Crystal & Symmetry & Functional & Result & observed \\
\hline
calcium thiogallate & Cccm, no. 66 & perturbation theory (r2SCAN) & high-frequency dielectric constant used as input to AMSET 5.2 & - \\
Hg2 O5 Te1 & Pna2$_{1}$, no. 33 & r2SCAN+rVV10 & V/N 13 Å3/atom & volume = 13.42 Å³/atom (diffraction) \\